| Compound | Space group | System | Functional | Remark | Result | experiment |
|---|---|---|---|---|---|---|
| hexagonal terbium indate | P6$_{3}$cm | - | revPBE | 4f levels left out | calculated band gap 2.04 eV | - |
| green phase BaSm$_{2}$CuO$_{5}$ | - | - | BLYP | - | formation energy -2.72 eV/atom | - |
| zinc-blende CuCl | F-43m | - | r2SCAN+rVV10 | - | bulk modulus 61 GPa | bulk modulus = 38.1 GPa (powder, high-pressure neutron diffraction) |
| mixed-valence perovskite CsAuCl$_{3}$ | - | on the r2SCAN+rVV10 structure | G₀W₀@r2SCAN | - | calculated band gap 1.14 eV | - |
| beta-germanium disulphide | P2$_{1}$/c | - | vdW-DF2 | - | formation energy -0.32 eV/atom | formation enthalpy = -125 kJ/mol, or -0.431 eV per atom (at 298 K, by fluorine bomb calorimetry) |
| beta-triniobium octabromide | - | - | revPBE | it relaxed far from the starting structure; in its own antiferromagnetic order | magnetic moment 0.00 μB/atom | - |
| YAP (yttrium monoaluminate) | - | - | HSE06+D3 | - | lattice constant a 5.275 Å; lattice constant b 7.303 Å; lattice constant c 5.129 Å | a = 3.68 Å (perovskite, cubic or pseudocubic cell, on the paper's own axes) |
| Na$_{2}$In$_{2}$GeSe$_{6}$ | Cc | - | vdW-DF3-opt2 | - | formation energy -0.65 eV/atom | - |
| Cr$_{5}$Ge$_{3}$ | I4/mcm | - | vdW-DF-cx | in its own antiferromagnetic order | magnetic moment 0.00 μB/atom | - |
| KAg2SbS3 | P-1 | on the r2SCAN structure | G₀W₀@r2SCAN, plus r2SCAN's shift by spin-orbit coupling | - | calculated least direct gap 2.80 eV | - |
| (NH$_{4}$)$_{6}$Sb$_{4}$(SO$_{4}$)$_{3}$F$_{12}$ | P3 | - | DFT (LDA) | - | calculated least direct gap 4.01 eV | - |
| rocksalt vanadium(III) nitride | - | - | PBE0 | - | lattice constant a 4.183 Å | a = 4.13 Å (NaCl type) |